DFT results

Q: What does r2SCANh give for SrAgTeF (P4/nmm, No. 129)?
A: The net moment is 0.0 μB/atom.

Experimentally, KBH4 (crystalline, Fm-3m) has a formation enthalpy of -228.8 kJ/mol (powder, 298.15 K).
Task: estimate the GGA-PBE result for KBH4 (P63mc, No. 186).
Answer: energy of formation -0.4 eV/atom

Q: What does HSE06 hybrid DFT give for alpha-HC(NH2)2SnI3 (Amm2, No. 38)?
A: The computed least direct gap is 1.06 eV.

Task: estimate the HSE06 hybrid DFT result for I2O5 (Pc).
Answer: computed least direct gap 4.46 eV

Task: estimate the PBEsol+U+V (U and V by linear response) result for Rb3Cr4F12 (R-3, No. 148) (element: Cr).
Answer: largest moment of an atom by PBEsol+U+V 3.14 μB

Task: estimate the r2SCAN+rVV10 result for NaC9 (Cmmm, No. 65).
Answer: volume 11 Å³/atom

Q: What does HSE06 hybrid DFT give for KBe2F5 (I41)?
A: The computed least direct gap is 9.33 eV.

Q: What does r2SCAN meta-GGA give for K2O3(ClO4) (Pmn21, No. 31) (species: O2, start: crystal) (remark: the crystal is unstable)?
A: The energy to give off O2 is -0.17 eV per molecule.